DFT results

We ran r2SCAN meta-GGA on a (01-12)-oriented surface of TiVO3 in #161 (remark: may be polar) and found that its surface energy γ is 1.48 J/m^2.
We ran r2SCAN, at 300 K with vibrations on Nb12InPbSi4C6 in P-6 and found that its mean atomic volume at room temperature (r²SCAN, lattice vibrations included) is 14.81 Å³/atom.
We ran r2SCAN meta-GGA on a (1 0 1)-oriented surface of NbNi2Cu in #139 (spin polarisation off) and found that its surface energy γ is 2.38 J/m^2.
We ran r2SCAN+rVV10 on Cd4Te2SeS in Pm and found that its heat of formation is -0.60 eV/atom.
When the (001) surface of KLi2SbTe4 in I-42m is calculated with r2SCAN+rVV10 (remark: may be polar), the surface energy γ is 0.40 J/m^2.
When Rb2GaO2F in #33 is calculated with HSE06 hybrid DFT, the calculated electronic band gap is 4.11 eV.
We ran HSE06 hybrid DFT on La2MgZrO6 in #14 and found that its calculated smallest valence-to-conduction band separation at the same k-point is 5.98 eV, its density is 6.16 g/cc and its ΔE vs. competing phases is 17 meV/atom.
When Bi4O7 in #63 is calculated with r2SCANh, the calculated smallest valence-to-conduction band separation at the same k-point is 1.81 eV, the bandgap calculated with spin–orbit coupling (SOC) is 1.55 eV, the density is 9.64 g/cc and the ΔE vs. competing phases is 52 meV/atom. In the lab, Bi4O7 (P-1) shows a band gap of 1.89 eV (optical gap quoted from earlier work) and a band gap of 1.82 eV (powder, UV-vis diffuse reflectance).
We ran r2SCAN meta-GGA on NbVB2 in #63 and found that its bulk modulus B0 is 277 GPa.
We ran r2SCAN+rVV10 on Mg2In4SeS7 in #2 and found that its V/N is 22.4 Å³/atom.
When rock-salt BaO in Fm-3m is calculated with r2SCAN+rVV10, the heat of formation is -2.83 eV/atom. Experiment gives BaO (Fm-3m) a formation enthalpy of -553.5 kJ/mol.
When Cu4Si5O12 in #114 is calculated with r2SCAN meta-GGA, the V/N is 15.8 Å³/atom.